{"compound": "Sr₂TiPbO₆", "space_group": "P4/mmm", "system": "under 2.5 GPa pressure", "method": "PBEsol", "average volume per atom [A^3/atom]": 13.2}
{"compound": "Pt₂PdNiSi₄", "space_group": "Pm", "method": "r2SCAN", "N(EF) [states/eV per atom]": 0.245}
{"compound": "Hf₂SnO₆", "space_group": "P3̄m1", "method": "MACE-MPA-0 (machine-learned potential)", "average volume per atom [A^3/atom]": 11.0}
{"compound": "CsLaTi2S6", "space_group": "P-6m2", "method": "LDA", "remark": "doubtful: it includes the strain energy of another functional's geometry", "ΔEf [eV atom⁻¹]": -1.61}
{"compound": "Sn₃P₄", "space_group": "P6₃/m", "method": "LDA", "ΔEf [eV atom⁻¹]": 0.29}
{"compound": "Cd₃Zn₃S₄Se₂", "space_group": "P3m1", "method": "Stillinger-Weber (force field)", "average volume per atom [A^3/atom]": 23.2}
{"compound": "SnHgSeTe", "space_group": "Pmm2", "system": "uniaxially strained by -2% along [001]", "method": "MACE-MPA-0 (machine-learned potential)", "average volume per atom [A^3/atom]": 30.6}
{"compound": "GeSi2O6", "space_group": "C222", "system": "+3.6% biaxial strain in the (100) plane", "method": "r2SCAN", "E_strain [meV per atom]": 21.18, "average in-plane stress (σxx + σyy)/2 (tensile > 0) [GPa]": 6.526}
{"compound": "ordered Si₁.₅Ge₀.₅C", "space_group": "Imm2", "system": "(001) plane strained biaxially by -3%", "method": "PET-OMat-S (machine-learned potential)", "average volume per atom [A^3/atom]": 12.8}
{"compound": "PbSrTa₂O₆", "space_group": "P4/mmm", "system": "same cell size and shape as BaSrTa₂O₆", "method": "PBE", "DOS within ~0.2 eV of EF [states/eV per atom]": 0.376}
{"compound": "1T-HfS2", "space_group": "P-3m1", "system": "+1% biaxial strain in the (0001) plane", "method": "GW (G0W0 from PBE)", "calculated bandgap energy [eV]": 1.85, "observed": "unstrained HfS2 (P-3m1): band gap 1.7 eV"}
{"compound": "In₆AlSb₇", "space_group": "I4̄m2", "method": "r2SCAN+D3(BJ)", "calculated bandgap energy [eV]": 0.54}